crystal; space group; case; experimental value; method; remark; result
Ba2HfMoO6; P4/mmm; -; -; r2SCAN+U; the magnetic order is undecided; magnetic moment 0.00 μB/atom
LuNiP; P-6m2; -; -; r2SCAN; -; atomic volume 15.9 A^3/atom
KHgPb; P63/mmc; -; -; r2SCAN; -; "calculated density 7.89 g cm⁻³; ΔE vs. competing phases 94 meV per atom; cohesive energy 1.58 eV atom⁻¹; DOS(EF) 0.40 per eV per atom"
Sn2P2SeS5; Pc; -; -; r2SCAN; -; "calculated density 3.55 g cm⁻³; ΔE vs. competing phases 6 meV per atom; cohesive energy 3.45 eV atom⁻¹"
U3Rh2CuZn3H2; P-62m; -; -; r2SCAN; -; heat of formation -0.28 eV atom⁻¹
Mn2V3F12; C2; -; -; r2SCAN+U; -; heat of formation -3.01 eV atom⁻¹
SrMo2O7; Fmm2; -; -; r2SCAN; -; calculated smallest valence-to-conduction band separation at the same k-point 2.09 eV
ScNi; Pm-3m; -; formation enthalpy -89.3 kJ/mol, or -0.463 eV per atom (give or take 0.024, by direct synthesis calorimetry); PBE; -; heat of formation -0.51 eV atom⁻¹
Be4ReN5; Cc; -; -; r2SCAN; -; "calculated density 5.65 g cm⁻³; ΔE vs. competing phases 37 meV per atom; cohesive energy 5.46 eV atom⁻¹"
CdFe2S4; I-42m; -; -; r2SCAN; -; calculated smallest valence-to-conduction band separation at the same k-point 1.21 eV
brannerite UTi2O6; -; -; -; r2SCAN; the magnetic order is undecided; "maximum magnetic moment on an individual atom 1.65 μ_B; magnetization 0.21 T; min(E_non-FM) − EFM 0.0 meV per magnetic atom"
BeCO3; Cc; -; -; HSE06; -; atomic volume 10.8 A^3/atom
Zr2P; Pnma; -; -; r2SCAN; -; "calculated density 6.30 g cm⁻³; ΔE vs. competing phases 20 meV per atom; cohesive energy 6.10 eV atom⁻¹; DOS(EF) 0.77 per eV per atom"
Rb2CaF4; I4/mmm; -; -; r2SCAN; -; magnetic moment 0.00 μB/atom
hexagonal LiZnSb; -; -; -; r2SCAN+rVV10; -; heat of formation -0.44 eV atom⁻¹
BaGd2Th2O8; R-3m; -; -; r2SCAN; -; atomic volume 15.5 A^3/atom
Cs2LuRe(CN)6; Fm-3m; nonmagnetic calculation; -; r2SCAN; -; heat of formation -0.54 eV atom⁻¹
Ti2TcIn; Fm-3m; -; -; r2SCAN; -; "shear modulus 49 GPa; tensile modulus 133 GPa"
MoSeI; F-43m; -; -; r2SCAN; -; heat of formation -0.59 eV atom⁻¹
Li2GaAlO4; Pmn2_1; -; -; r2SCAN; -; magnetic moment 0.00 μB/atom
KBa3MgSb3; Pm; -; -; HSE06; -; heat of formation -1.01 eV atom⁻¹
CaTaO2N; I212121; -; -; HSE06; -; atomic volume 12.3 A^3/atom
Na2Ca(SO4)2; C2/c; -; -; r2SCAN0; -; magnetic moment 0.00 μB/atom
RbGaSnTe4; I222; no spin; -; r2SCAN+rVV10; -; "calculated density 4.82 g cm⁻³; cohesive energy 3.04 eV atom⁻¹"